Calculated properties

GGA-PBEsol predicts that Ga2InN3 in P3m1 has a volume per atom of 12.7 Å³ per atom. LAK predicts that TaNbCSi in R3m has a N(E) within ~0.2 eV of E_F of 0.628 states/eV per atom and a mean carrier speed at the Fermi energy of 4.938 10⁵ m/s. GGA-PBE gives ordered AlP0.5As0.5 in R3m a softest optical mode frequency at q = 0 (negative if unstable) of 92.50 1/cm. GGA-PBEsol gives BiPb in P-6m2 a N(E) within ~0.2 eV of E_F of 0.547 states/eV per atom and a mean carrier speed at the Fermi energy of 11.56 10⁵ m/s. SevenNet-0 (machine-learned potential) predicts that ZrMnCoAl in F-43m (remark: without LO-TO splitting) has a top zone-centre optical mode of 303 1/cm. When unstrained CuHf2 (I4/mmm) is measured, a = 3.17, c = 11.133 Å (diffraction). GGA-PBEsol predicts that MoSi2-type CuHf2 in I4/mmm (-1.2% uniaxial strain along [001]) has a lattice constant a of 3.148 Å, a lattice parameter c of 10.87 Å, a crystallographic density D_x of 12.96 g/cm3, an average distance from each atom to its closest neighbor of 2.797 Å, a distance from copper to the closest atom in its first coordination shell of 2.797 Å and a longest center-to-vertex distance in the Cu coordination polyhedron of 3.148 Å. LDA predicts that Al2Ga2P3As in Cm has a computed minimum direct band gap of 1.095 eV. GGA-PBE gives ordered GaP0.2As0.8 in I-4 (+1.5% biaxial strain in the (001) plane) an out-of-plane strain normal to (001) of -1.271 %.